Simulation summary

Crystal & Space group & Method & Remark & Computed Eg (direct) [eV] & measured \\
\hline
AsSbSeTe2 & #8 & HSE06@PBE & doubtful: the gap is so narrow that the bands may be crossed or inverted & 0.114 & - \\
MgSiN2 & R3m & HSEsol & - & 2.811 & MgSiN2 (Pna21): smallest direct gap = 6.35 eV (film, optical transmittance) \\